Simulation summary

* MoRu5CoAl5 (I-4m2): rev-vdW-DF2 DOS near E_F (about ±0.4 eV) 0.498 states/eV per atom
* SrBaHfVO6 (F-43m), spins ferromagnetic: DFT-PBEsol DOS near E_F (about ±0.4 eV) 0.308 states/eV per atom, near-E_F spin polarization 82.34 %, maximum site-projected spin moment 0.905 μ_B
* ScFeGe (I4/mmm), ↑↓↑↓ spin stacking of (001) planes: DFT-PBEsol DOS near E_F (about ±0.4 eV) 0.631 states/eV per atom, maximum site-projected spin moment 0.517 μ_B, energy relative to the ferromagnetically initialized state 3.14 meV per Fe atom [observed: ScFeGe (P-62m): ordered moment = 0.53 μB (for Fe, at 4 K, by neutron diffraction, on a single crystal)]
* La3Y5ScGa6 (F222): DFT-r2SCAN DOS near E_F (about ±0.4 eV) 0.834 states/eV per atom
* KRbLiHgF6 (I-4m2): r2SCAN-L DOS near E_F (about ±0.4 eV) 0.460 states/eV per atom
* ordered ZrTe1.25S0.75 (Cm): rVV10 (remark: doubtful: the average over energy may be far from the value at the Fermi level itself, and can even change the other way) DOS near E_F (about ±0.4 eV) 0.257 states/eV per atom
* Ag2InSeS2 (Cc), (001)-plane biaxial strain: +3%, cell clamped out of plane: DFT-r2SCAN (remark: doubtful: the average over energy may be far from the value at the Fermi level itself, and can even change the other way) DOS near E_F (about ±0.4 eV) 0.511 states/eV per atom
* Hf7AlC2N2 (Pmm2), +3% biaxial strain in the (001) plane: DFT-PBEsol DOS near E_F (about ±0.4 eV) 0.500 states/eV per atom, E_strained − E_unstrained 33.01 meV per atom, average in-plane stress (tensile positive) 11.09 GPa
* Hf3Co6B3Si2Ge (Fmm2), -1.5% biaxial strain in the (001) plane: WC DOS near E_F (about ±0.4 eV) 0.528 states/eV per atom
* ZrNiGe (Pnma), under uniaxial strain of +2% in the [100] direction: mBEEF DOS near E_F (about ±0.4 eV) 0.430 states/eV per atom
* CuTiN2 (Pnma): rSCAN DOS near E_F (about ±0.4 eV) 0.253 states/eV per atom
* Pu2C3-type Y2C3, under uniaxial strain of +1.6% in the [001] direction: TM DOS near E_F (about ±0.4 eV) 0.348 states/eV per atom
* WAlO4 (Pmmm): DFT-r2SCAN DOS near E_F (about ±0.4 eV) 0.191 states/eV per atom, energy per atom referenced to the P21/c atomic arrangement 104.4 meV per atom
* Ru3GaGe2 (P6/mmm), ordered, space group P6/mmm, 60% unlike pairs: DFT-PBEsol DOS near E_F (about ±0.4 eV) 1.038 states/eV per atom
* IrCr2AsO8 (Cmmm): MVS (remark: doubtful) DOS near E_F (about ±0.4 eV) 0.223 states/eV per atom, near-E_F spin polarization 93.38 %, maximum site-projected spin moment 2.644 μ_B
* HfCuPb (Pnma), (100) biaxial strain, ε = -1%: DFT-r2SCAN DOS near E_F (about ±0.4 eV) 0.494 states/eV per atom, E_strained − E_unstrained 1.954 meV per atom, average in-plane stress (tensile positive) -1.582 GPa